First-principles data

Sr2Fe2OS2F2 (I4/mmm)
functional: HSE06
maximum spin magnetic moment on a single atom: 3.432 Bohr magnetons
lab value: ordered moment 3.3 μB (for Fe, 12 K, neutron powder diffraction)

BaSi2 (P4332), Cr substituting for Si, 1 in 16
functional: r2SCAN0
maximum spin magnetic moment on a single atom: 4.016 Bohr magnetons

MnSn$_4$Te$_5$ (I4, #79)
functional: revTPSS
maximum spin magnetic moment on a single atom: 4.270 Bohr magnetons

AsOF (Cc, #9), germanium atom occupying an arsenic lattice site (Ge$_{\mathrm{As}}$), 1 in 12
functional: r2SCAN
remark: doubtful: differences from other cells or methods may come from unequal k-meshes, smearings or other settings
maximum spin magnetic moment on a single atom: 0.119 Bohr magnetons

ScAgH4Cr2O10 (P-1), neutral H interstitial, 36-atom cell
functional: PBEsol
remark: doubtful: differences from other cells or methods may come from unequal k-meshes, smearings or other settings
maximum spin magnetic moment on a single atom: 0.685 Bohr magnetons

(11$\bar{2}$0)-oriented HoTlSe$_2$ surface (R$\bar{3}$m, #166), 4.1 Å film
functional: PBEsol
maximum spin magnetic moment on a single atom: 3.763 Bohr magnetons

(001)-oriented scheelite-type gadolinium orthovanadate surface, 8.5 Å film
functional: r2SCAN
maximum spin magnetic moment on a single atom: 6.937 Bohr magnetons

(110)-oriented CoPt$_3$ surface (Pmmm, #47), 4.4 Å film
functional: HSE06
maximum spin magnetic moment on a single atom: 2.542 Bohr magnetons

NaCaCrH$_6$ (F$\bar{4}$3m, #216)
functional: PBEsol
maximum spin magnetic moment on a single atom: 2.111 Bohr magnetons

(100)-oriented LuCoH$_3$ surface (Cmcm, #63), 5.3 Å film
functional: HSEsol
maximum spin magnetic moment on a single atom: 1.806 Bohr magnetons

NiCr$_2$TiO$_6$ (R3, #146)
functional: AM05
maximum spin magnetic moment on a single atom: 2.684 Bohr magnetons

Ba$_2$PrSbO$_6$ (R$\bar{3}$, #148)
functional: HSEsol
maximum spin magnetic moment on a single atom: 1.898 Bohr magnetons

GdMnGe$_2$O$_7$ (Cmme, #67)
functional: optB88-vdW+U
maximum spin magnetic moment on a single atom: 6.840 Bohr magnetons

(010)-oriented ferrous tantalate surface (C2/m, #12), 5.6 Å film
functional: r2SCAN+rVV10
maximum spin magnetic moment on a single atom: 3.538 Bohr magnetons

(100)-oriented Mn$_2$ZrWO$_8$ surface (Cmmm, #65), 9.7 Å film
functional: HISS
remark: not the ground state
maximum spin magnetic moment on a single atom: 4.319 Bohr magnetons

MnS$_6$F$_2$ (C2/m, #12)
functional: PBEsol+SOC
remark: not the ground state
maximum spin magnetic moment on a single atom: 4.484 Bohr magnetons
maximum absolute site-resolved orbital moment m$_{orb}$: 0.001 Bohr magnetons

(11$\bar{2}$0)-oriented PbMn$_2$Cl$_6$ surface (P$\bar{3}$1m, #162), 6.4 Å film
functional: r2SCAN+rVV10
remark: doubtful: the result may have an error that comes from the set-up or the analysis
maximum spin magnetic moment on a single atom: 4.475 Bohr magnetons

GdGa$_3$O$_6$ (C2/m, #12)
functional: r2SCAN
maximum spin magnetic moment on a single atom: 6.749 Bohr magnetons

cubic yttrium sesquioxide, tantalum atom occupying an yttrium lattice site (Ta$_{\mathrm{Y}}$) (site 1 of 2), 1 in 16
functional: rev-vdW-DF2
remark: doubtful: differences from other cells or methods may come from unequal k-meshes, smearings or other settings
maximum spin magnetic moment on a single atom: 0.713 Bohr magnetons

La$_2$NiO$_4$ (Cmce, #64)
functional: r2SCAN
maximum spin magnetic moment on a single atom: 1.659 Bohr magnetons
lab value: ordered moment 1.7 μB (for Ni, roughly, by neutron diffraction)

(100)-oriented BaVNiP$_2$ surface (I$\bar{4}$m2, #119), 3.9 Å film
functional: HSE06
maximum spin magnetic moment on a single atom: 1.382 Bohr magnetons

Bi$_2$S$_3$O$_{12}$ (C2/c, #15), titanium atom occupying a bismuth lattice site (Ti$_{\mathrm{Bi}}$), 1 in 4
functional: BEEF-vdW
remark: doubtful: differences from other cells or methods may come from unequal k-meshes, smearings or other settings
maximum spin magnetic moment on a single atom: 0.902 Bohr magnetons

(110)-oriented NaReF$_6$ surface (Fm$\bar{3}$m, #225), 8.9 Å film
functional: HSE06
maximum spin magnetic moment on a single atom: 1.138 Bohr magnetons

MnBiS$_2$Cl (Pnma, #62), neutral sulfur on the bismuth site (S$_{\mathrm{Bi}}$), 40-atom cell
functional: sX-LDA
remark: not the ground state
maximum spin magnetic moment on a single atom: 4.691 Bohr magnetons